Computed values

K4GeO3(NH2)2 (space group P21/c) | r²SCAN | shear modulus 12 GPa | modulus of elasticity in tension 32 GPa
Pb2MnSi2O7Br (space group P4bm) | HSE | enthalpy of formation -2.06 eV/atom
MnTi2O6 (space group Pbcn) | HSE (remark: the magnetic order is undecided) | magnetization M 0.33 μB/atom
LuFeAl2 (space group Cmcm), double counting: fixed, bands: pbesol, kelvin: 600 | PBEsol+DMFT at 600 K with a fixed double counting | percentage of magnetic-ion-derived states at the poorer edge of the DMFT gap Eg, reported as 0 if Eg is zero or set by a wide band 0.00 %
Bi2ZnZrO6 (space group P21) | r2SCAN+rVV10 | mass density 7.99 g/cc | E_hull (compound itself excluded from the hull) 79 meV atom⁻¹ | cohesive energy 5.05 eV/atom
AuTaSbS5 (space group P4/nmm) | r2SCAN+rVV10 | mean atomic volume 26.1 Å³/atom
MnFeRu2 (space group Ama2), double counting: fixed, bands: pbesol, kelvin: 600 | PBEsol+DMFT at 600 K with a fixed double counting, paramagnetic | paramagnetic DMFT band gap 0.0 eV | DMFT mass enhancement 2.21 | γ per formula unit (DMFT) 27.4 mJ/(mol K²) | largest screened local moment along one axis from paramagnetic DMFT 1.53 Bohr magnetons | largest unscreened (instantaneous) local moment along one axis within DMFT 2.65 Bohr magnetons
BaLaGaReO6 (space group P-43m) | HSE | enthalpy of formation -2.39 eV/atom
KBiRe2O6 (space group Pmn21) | r2SCAN+rVV10 | mass density 9.47 g/cc | E_hull (compound itself excluded from the hull) 187 meV atom⁻¹ | cohesive energy 5.21 eV/atom
KAl5P4Te2 (space group I-4m2) | a learned potential, on a structure that the potential relaxed and DFT didn't | MLIP-relaxed volume (no DFT relaxation) 23.73 Å³/atom | energy of formation ΔEf from a machine-learned interatomic potential at the geometry optimized with that potential rather than DFT -0.791 eV/atom | energy relative to competing phases from a machine-learning potential, on a geometry optimized with the potential but not with DFT 40 meV atom⁻¹
L12 Co3Pt, double counting: fixed, bands: r2scan, kelvin: 600 | r2SCAN+DMFT at 600 K with a fixed double counting, paramagnetic | paramagnetic DMFT band gap 0.0 eV
Ti3CrCo6Si2 (space group P3m1), double counting: fixed, bands: pbesol, kelvin: 600 | PBEsol+DMFT at 600 K with a fixed double counting, paramagnetic | paramagnetic DMFT band gap 0.0 eV | DMFT persistent local moment 3.16 Bohr magnetons | DMFT local moment μ_loc (instantaneous) 3.5 Bohr magnetons
In2SbTe5 (space group C2/m) | r2SCAN+rVV10 | enthalpy of formation -0.24 eV/atom
WMoN4 (space group Pc), no spin | r²SCAN | enthalpy of formation -0.16 eV/atom
Nb2SiO7 (space group P2/c) | r2SCAN+rVV10 | mean atomic volume 11.9 Å³/atom
K2HgTe2 (space group I-42d) | HSE | calculated bandgap 1.54 eV
NaMn2FeO4 (space group Pmn21) | r2SCAN+U | net magnetic moment per magnetic atom with unconstrained spin directions 1.67 Bohr magnetons
Ca2MnAl3 (space group C2), (201) surface | r²SCAN | specific surface energy 1.05 J/m²
Au2RuSe3 (space group Pm) | r2SCAN+rVV10 | mass density 10.21 g/cc | E_hull (compound itself excluded from the hull) 83 meV atom⁻¹ | cohesive energy 3.96 eV/atom | total DOS at the Fermi energy 0.14 per eV per atom
AgGaAl2 (space group R-3m) | r²SCAN | shear modulus 32 GPa | modulus of elasticity in tension 86 GPa
NaPd2Al (space group P4/mmm) | r²SCAN | enthalpy of formation -0.60 eV/atom
V3Se4 (space group P63/m) | r²SCAN | mean atomic volume 21.4 Å³/atom [experimental value: V3Se4 (C2/m): volume = 18.24 Å³/atom (diffraction)]
BiZn2RhO5 (space group Cm) | r2SCAN+rVV10 | enthalpy of formation -1.35 eV/atom
LiAl(CO3)2·10H2O (space group P-1) | r2SCAN+rVV10 | mass density 1.81 g/cc | cohesive energy 4.14 eV/atom